With r2SCAN+rVV10, we obtain for MnO3Sr2 (Immm, No. 71) (+1% [010] uniaxial strain, lateral dimensions fixed) a theoretical energy gap of 0.0 eV.

With PET-MAD-S 1.6 (machine-learned potential), we obtain for Ga4Al3N5P2 (Cm) an incompressibility of 142 GPa.

Calculations on O4PtSe (I-4, No. 82) with WC yield a theoretical direct band gap of 1.332 eV.

With DFT-r2SCAN, we obtain for Fe2B (C2/m) a volume of 9 Å³/atom. When Fe2B (I4/mcm) is measured, the volume is 9.24 Å³/atom (diffraction).

With DFT-HSE06, we obtain for MgTe6Zn5 (P3m1, No. 156) a theoretical energy gap of 2.3 eV.

With optB86b-vdW, we obtain for GePdZr (P63mc, No. 186) a volume of 18 Å³/atom.

Calculations on NbPt3W2 (P4/mmm, No. 123) with DFT-PBEsol yield a softest optical mode frequency at q = 0 (negative if unstable) of 70.65 cm⁻¹, a ρab (phonon-limited, 300 K) of 15.43 μΩ·cm, a phonon-limited resistivity along the c axis at room temperature of 25.68 μΩ·cm, a λep of 0.588 and an electron mean free path λ (300 K) of 6.540 nm.

With r2SCAN+rVV10, we obtain for CdO8Zn3 (R-3, No. 148) (remark: doubtful) an electron effective mass of 1.38 m_e.